First-principles data

Cd4As2S in P3m1, #156, (0001) biaxial strain, ε = -3%; MACE-MPA-0 (machine-learned potential); V/N: 29 A^3/atom
Cu7Ni in Fm-3m, -2.4% biaxial strain in the (001) plane, other dimensions held; GFN1-xTB (tight binding); strain energy: 7.618 meV per atom; mean biaxial stress (tension positive): -4.168 GPa
SnGeSc2Sb2S8 in C222, #21, (001) biaxial strain, ε = +3%; DFT-PBEsol; maximum first-shell Ge–neighbour separation r_max: 2.961 Å; strain perpendicular to the (001) plane: -2.399 %
wurtzite gallium nitride in P6_3mc, #186, (0001) biaxial strain, ε = +2%; Tersoff (force field); V/N: 12 A^3/atom [expt.: unstrained GaN (P63mc): volume 11.52 Å³/atom (diffraction)]
NbReSe4 in P-6m2; PBE+D3(BJ); calculated energy gap: 0.0 eV
BaHfZn2 in P4/mmm, #123, uniaxial strain ε = -1% along [110]; DFT-PBE; DOS near EF (about ±0.2 eV): 0.613 states/eV per atom; Fermi velocity averaged over the Fermi surface: 4.142 10⁵ m/s; strain energy: 0.787 meV per atom; tension-positive uniaxial stress: -0.716 GPa
HfTiN2 in P4/mmm, #123, uniaxial strain ε = -1.6% along [110]; DFT-r2SCAN; DOS near EF (about ±0.2 eV): 0.393 states/eV per atom; Fermi velocity averaged over the Fermi surface: 7.645 10⁵ m/s; strain energy: 5.538 meV per atom; tension-positive uniaxial stress: -10.24 GPa
SbGa2AlN4 in Pm, #6; DFT (LDA); DOS near EF (about ±0.2 eV): 0.074 states/eV per atom